Computed values

Within PET-OMAD-S (machine-learned potential), ZrPt₂In (P4₂/mmc) is found to have a cell volume per atom of 18.0 Å³ per atom. Within PET-OMAD-S (machine-learned potential), TiNb₁₅ (Pm3̄m) ((110) biaxial strain, ε = +2.4%) is found to have a cell volume per atom of 17.7 Å³ per atom. Within PET-OMat-S (machine-learned potential), Y₃GaSe₄S₂ (P1) ((001) biaxial strain, ε = +3.6%) is found to have a strain energy Es of 17.26 meV per atom and a half-trace of the in-plane stress tensor (compression negative) of 2.897 GPa. Within PET-MAD-S 1.6 (machine-learned potential), ZrAgZn (P-62m) (remark: without LO-TO splitting) is found to have a highest-frequency Γ mode without LO–TO splitting of 201 cm-1. Within DFT-HSE06, Lu₄AsTe₃ (Cmmm) (0.5 GPa) is found to have a calculated bandgap of 0.00 eV. PbSi5 (Fmm2) was studied in AM05, where its near-Fermi-level density of states (DOS, window half-width ≈ 0.4 eV) equals 0.122 states/eV per atom. Within DFT-HSE06, Li₂CaMgBr₆ (R3) (with the lattice vectors of Li₂CaMgCl₆) is found to have a calculated Eg^dir of 6.309 eV. Within DFT-HSE06, Pt₃AgCu₂Al₂ (Pmmm) is found to have a formation energy of -0.65 eV/atom. Within DFT-r2SCAN, Ru4IrCoSi2 (P-4m2) (on the lattice of Fe4IrCoSi2) is found to have a mean nearest-neighbour (NN) spacing of 2.425 angstrom and an average distance from the Ru site to its first coordination shell of 2.601 angstrom. MnIrNiAl (Pmmm) was studied in DFT (LDA), where its min. optical phonon freq. at Γ (imag. as negative) equals 153.2 cm-1. When Fe3Pt (Pm-3m) is measured, the volume is 12.97 Å³/atom (diffraction). Fe₃Pt (Immm) was studied in PET-OMat-S (machine-learned potential), where its cell volume per atom equals 13.0 Å³ per atom. Within DFT-PBEsol, CaZn₂As₂ (P4/nmm) (remark: doubtful: two programs disagree under PBEsol) is found to have an index of refraction at 193 nm of 1.214. LaPdCuGa (R3m) was studied in PET-OMat-S (machine-learned potential), where its shear modulus (VRH average) equals 26.66 GPa, its Hill-averaged Young's modulus equals 71.43 GPa, its C11 equals 124.5 GPa, its C12 equals 58.59 GPa, its C13 equals 49.81 GPa and its C33 equals 105.9 GPa. Within PET-OMat-S (machine-learned potential), Ag₃ZrSe₄ (Pmm2) is found to have an E − E(Fmm2 ordering) of 28.01 meV per atom. Within DFT-r2SCAN, Pt2Cu3Al5 (P4/mmm) (+1.2% uniaxial strain along [110]) is found to have a cell volume per atom of 13.6 Å³ per atom. Within HSE12, Sr₄AuHg₃ (Pmm2) is found to have a calculated bandgap of 0.00 eV. Within DFT-r2SCAN, FePd₂Al₃ (P4/mmm) (remark: without LO-TO splitting) is found to have a highest-frequency Γ mode without LO–TO splitting of 394 cm-1. Within DFT-r2SCAN, V₄AgAuS₈ (Cm) (1.5 GPa) is found to have a near-Fermi-level density of states (DOS, window half-width ≈ 0.4 eV) of 0.569 states/eV per atom. MoAs2 (Cmc21) (+2% biaxial strain in the (001) plane, other dimensions held) was studied in DFT-PBEsol, where its near-Fermi-level density of states (DOS, window half-width ≈ 0.2 eV) equals 0.217 states/eV per atom, its strain energy Es equals 14.90 meV per atom and its half-trace of the in-plane stress tensor (compression negative) equals 6.932 GPa. CoPt₂Pd₂ (I4/mmm) (10 GPa) was studied in EAM (force field), where its cell volume per atom equals 13.4 Å³ per atom. Measurements on BeO (P63mc) find a band gap of 10.6 eV. Within DFT-r2SCAN, beryllium monoxide (P4₂/mnm) is found to have a calculated Eg^dir of 8.082 eV. A freestanding sheet of Ga₄TeSeS₂ (uniaxially strained by +0.75% along a shortest lattice vector) was studied in MS2 (remark: doubtful), where its conduction band minimum below the vacuum level equals 3.91 eV. Within DFT-r2SCAN, Ca2RuO4 (Cmce) (at 16 GPa) is found to have a magnetization M of 0.29 μ_B/atom. Sr₃SnSe (Pm3̄m) was studied in DFT-r2SCAN, where its crystallographic density Dx equals 3.935 g/cm^3, its mean nearest-neighbour (NN) spacing equals 3.136 angstrom, its a equals 5.792 angstrom and its avg. NN distance at the Se site (6 neighbors) equals 2.896 angstrom. Within rev-vdW-DF2, iron monoarsenide (I4₁md) is found to have a magnetization M of 0.67 μ_B/atom. Within PET-OMat-S (machine-learned potential), LiBaBiICl₅ (P1) is found to have a cell volume per atom of 32.7 Å³ per atom. Within r2SCAN+D3(BJ), Hf₂TiTe₆ (C2/m) ((100) biaxial strain, ε = +1%) is found to have a largest Ti–ligand distance in the first coordination shell of 2.803 angstrom and a strain perpendicular to the (100) plane of -1.020 %. BaSrFe₂O₆ (P4/mmm) (under +2.25% shear between [001] and [100]) was studied in PBEsol+DMFT, where its largest screened d-shell local moment in the paramagnetic phase equals 3.756 Bohr magnetons and its highest instantaneous on-site magnetic moment of the d electrons equals 3.919 Bohr magnetons. Within DFT-r2SCAN, Y5CoHg4 (P4/mmm) (at 0.5 GPa) is found to have a change in cell volume of -0.670 %. Within DFT-PBEsol, Nb₁₁W (Immm) (+0.75% uniaxial strain parallel to [010]) is found to have a cell volume per atom of 17.3 Å³ per atom. Within PBEsol+D3(BJ), Na₅InF₈ (R3̄m) (R3̄m symmetry prior to optimization) is found to have a calculated bandgap of 4.32 eV. NaIrS₂ (P3̄m1) was studied in DFT-HSE06, where its bulk modulus equals 81 GPa.